Within SG4, Nb₂Ru₅Al in Pmmm, orthorhombic (on the lattice of Nb2Ru5Co) is found to have an electronic density of states near the Fermi level (within about 0.2 eV) of 0.932 states/eV per atom.

Ir₃AgCu₄ in Pmm2, orthorhombic was studied in DFT-r2SCAN, where its electronic density of states near the Fermi level (within about 0.2 eV) equals 0.831 states/eV per atom.

Within DFT-PBEsol, Ti₃MoSi₄ in Pmmm, orthorhombic (-3% biaxial strain in the (001) plane) is found to have an electronic density of states near the Fermi level (within about 0.2 eV) of 0.579 states/eV per atom, a strain energy per atom of 13.50 meV/atom and an average in-plane stress (σxx + σyy)/2 (tensile > 0) of -5.368 GPa.

Within DFT-HSE06, CdMoIr₂ in P4/mmm, tetragonal is found to have an electronic density of states near the Fermi level (within about 0.2 eV) of 0.407 states/eV per atom and an average Fermi velocity of 7.772 10⁵ m/s.

Sn₂SSe in R3m, rhombohedral (on the lattice of Ge2SSe) was studied in optPBE-vdW, where its electronic density of states near the Fermi level (within about 0.2 eV) equals 0.214 states/eV per atom and its average Fermi velocity equals 4.792 10⁵ m/s.

1T'-TaTe₂ in C2/m, monoclinic (-3% biaxial strain in the (100) plane) was studied in r²SCAN+D3(BJ), where its electronic density of states near the Fermi level (within about 0.2 eV) equals 0.335 states/eV per atom, its strain energy per atom equals 11.87 meV/atom and its average in-plane stress (σxx + σyy)/2 (tensile > 0) equals -2.584 GPa.

Fe2AlB2 in Cmmm (+3.6% uniaxial strain along [100]) was studied in DFT-PBEsol, where its electronic density of states near the Fermi level (within about 0.2 eV) equals 0.527 states/eV per atom, its degree of spin polarisation around EF equals -9.37 %, its maximum local spin moment equals 1.204 Bohr magnetons, its strain energy per atom equals 11.66 meV/atom and its stress along the uniaxial loading direction (positive for tension) equals 11.57 GPa. As measured, unstrained Fe2AlB2 (Cmmm) has an ordered moment of 1.22 μB (for Fe, 5 K, SQUID saturation magnetization per Fe atom).

Within rMS-RPBEl, Cd2SnS2Te in I4/mmm (on the lattice of Pb2SnS2Te) is found to have an electronic density of states near the Fermi level (within about 0.2 eV) of 0.142 states/eV per atom.

Ba₂CaTaSe₆ in C2/m, monoclinic was studied in DFT-PBEsol, where its electronic density of states near the Fermi level (within about 0.2 eV) equals 0.322 states/eV per atom.

Within WC, Nb₈Al in I4/mmm, tetragonal is found to have an electronic density of states near the Fermi level (within about 0.2 eV) of 1.063 states/eV per atom.

Within LDA (VWN), PtPd₅ in C2/m, monoclinic is found to have an electronic density of states near the Fermi level (within about 0.2 eV) of 2.121 states/eV per atom.

Within DFT-HSE06, Sc₄CoCu₃ in P4/mmm, tetragonal is found to have an electronic density of states near the Fermi level (within about 0.2 eV) of 0.516 states/eV per atom and a degree of spin polarisation around EF of 9.57 %.

Nb₆FeSb₂ in P-62m, hexagonal (on the lattice of Nb6FeBi2) was studied in DFT-HSE06, where its electronic density of states near the Fermi level (within about 0.2 eV) equals 0.526 states/eV per atom.

Within HSEsol, InAl₃N₂As₂ in Cmm2, orthorhombic is found to have an electronic density of states near the Fermi level (within about 0.2 eV) of 0.177 states/eV per atom.

Cr₂Mn in C2/m, monoclinic was studied in SCAN+rVV10, where its electronic density of states near the Fermi level (within about 0.2 eV) equals 1.078 states/eV per atom.

Within WC, TiNiGe₄ in F222, orthorhombic is found to have an electronic density of states near the Fermi level (within about 0.2 eV) of 0.549 states/eV per atom.